DFT results

Compound	Symmetry	Case	experimental value	Functional	Result
(11$\bar{2}$0)-oriented GeSiCSn surface	R3m	film thickness 7.5 Å	-	SevenNet-l3i5 (machine-learned potential)	surface energy γ 0.90 J m-2
TiO2(B)	C2/m	(001) surface, 12.5 Å film	TiO2 (P42/mnm): ionisation energy 7.57 eV (single crystal, (001) face, UPS work function plus XPS valence-band edge)	DFT (PBEsol)	ionization potential 6.96 eV